Computed values

Co3PtNi3 (R3m) (+2% uniaxial strain along [0001]) was studied in PBE, where its near-Fermi-level density of states (DOS, window half-width ≈ 0.2 eV) equals 1.239 states/eV per atom, its degree of spin polarisation around E_F equals -72.89 % and its largest local spin magnetic moment μ_spin equals 1.771 Bohr magnetons.
Within PBE, Pb2TiSnO6 (P4/mmm) is found to have a V/N of 13.4 Å^3/atom.
ScIn2AlN4 (C2) was studied in PBE0 (remark: doubtful: it includes the strain energy of another functional's geometry), where its E − E(Pmmm ordering) equals -23.65 meV per atom.
Within PBE, Li6SnWS8 (P-42m) (on the lattice of Li6GeWS8) is found to have an elastic stiffness coefficient c44 of 1.39 GPa.
An ultrathin sheet of HfO2 was studied in PBEsol+SOC, where its calculated VBM–CBM gap equals 3.48 eV.
Within PBEsol, calcite-type FeCO3 (remark: not the ground state) is found to have a magnetization M of 0.00 μB per atom.
Sc2GaAlN4 (R3m) (at 3 GPa) was studied in PBE, where its harmonic mean of the directional hole effective masses equals 0.659 m_0.
Ca2NiVO6 (Fm-3m) was studied in r2SCAN, where its largest local spin magnetic moment μ_spin equals 1.030 Bohr magnetons.
Within PBE+D3(BJ), Sn2GeSiO8 (Pmmm) is found to have a calculated VBM–CBM gap of 1.34 eV.
Within r2SCAN, WMo (Ama2) (+1.6% biaxial strain in the (010) plane, other dimensions held) is found to have a near-Fermi-level density of states (DOS, window half-width ≈ 0.2 eV) of 0.372 states/eV per atom, an E(ε) − E(0) of 16.07 meV per atom and a ⟨σ_∥⟩ (tension positive) of 9.924 GPa.
β-FeB (Pnma) (+2.4% biaxial strain in the (001) plane) was studied in LDA, where its near-Fermi-level density of states (DOS, window half-width ≈ 0.2 eV) equals 0.845 states/eV per atom, its degree of spin polarisation around E_F equals -76.54 % and its largest local spin magnetic moment μ_spin equals 1.168 Bohr magnetons. As measured, unstrained FeB (Pnma) has an ordered moment of 1.1 μB (for Fe, 4 K, magnetisation).
Within rev-vdW-DF2, marcasite-type RuSb2 (Pnnm) is found to have a V/N of 22.5 Å^3/atom. Measurements on RuSb2 (Pnnm) find a volume of 21.05 Å³/atom (diffraction).